First-principles data

With HSE06@PBE, we obtain for O6 Pb1 Sn2 Sr1 (space group P4mm) a calculated lowest direct bandgap of 3.400 eV.
Calculations on magnesium sulfide (space group P6<sub>3</sub>mc) (under biaxial strain of +1% in the (0001) plane) with B3LYP yield a calculated lowest direct bandgap of 4.872 eV.
With GLLB-SC, we obtain for chalcopyrite copper aluminum disulfide a calculated lowest direct bandgap of 3.804 eV. When CuAlS2 (I-42d) is measured, the band gap is 3.5 eV (chalcopyrite, 298 K).
With HSE06@PBE, we obtain for Pb5 S7 Se1 Zn3 (space group P3m1) a calculated lowest direct bandgap of 1.827 eV.
With HSE06@PBE, we obtain for wurtzite MgTe (space group P63mc) (+2.4% biaxial strain in the (11-20) plane) a calculated lowest direct bandgap of 2.847 eV. When unstrained MgTe (β, wurtzite, P63mc) is measured, the band gap is 3.49 eV (direct).
With GGA-PBEsol, we obtain for BST50 (space group P4/mmm) a calculated lowest direct bandgap of 2.021 eV. Experimentally, BaSrTi2O6 (alloy, Pm-3m) has a smallest direct gap of 3.96 eV (film, optical transmittance).
With PBE+D3(BJ), we obtain for Cd1 S2 Zn1 (space group P3m1) (under biaxial strain of -1% in the (0001) plane) a calculated lowest direct bandgap of 1.389 eV.
Calculations on Si7 Sn1 (space group P-43m) with HSE06@PBE yield a calculated lowest direct bandgap of 0.714 eV.
Calculations on a free-standing 2D crystal of platinum diselenide (under an in-plane biaxial strain of +2%) with r²SCAN yield a calculated lowest direct bandgap of 1.492 eV.
Calculations on high quartz (silica) (+1.5% uniaxial deformation along [1-100]) with r2SCAN+D3(BJ) yield a calculated lowest direct bandgap of 6.483 eV. In experiments on unstrained SiO2 (P42/mnm), the optical gap is 8.75 eV (single crystal, 290 K, optical absorption threshold).
With revPBE+D3(BJ), we obtain for Mg7 O8 Zn1 (space group P2/m) a calculated lowest direct bandgap of 3.668 eV.
With GGA-PBE, we obtain for O5 Sn1 W1 (space group Pm) a calculated lowest direct bandgap of 1.060 eV.
With r2SCAN0, we obtain for GeSi3 (space group P2/m) a calculated lowest direct bandgap of 2.054 eV.
Calculations on Hf1 O5 W1 (space group Pm) with GGA-PBE yield a calculated lowest direct bandgap of 1.004 eV.
With HSE, we obtain for Fe1 S1 Se1 (space group Pmn2<sub>1</sub>) (under biaxial strain of +2.4% in the (100) plane) a calculated lowest direct bandgap of 1.963 eV.
Calculations on tin carbide (space group P6<sub>3</sub>mc) (+3% strain along [1-100], no Poisson relaxation) with GLLB-SC yield a calculated lowest direct bandgap of 1.040 eV.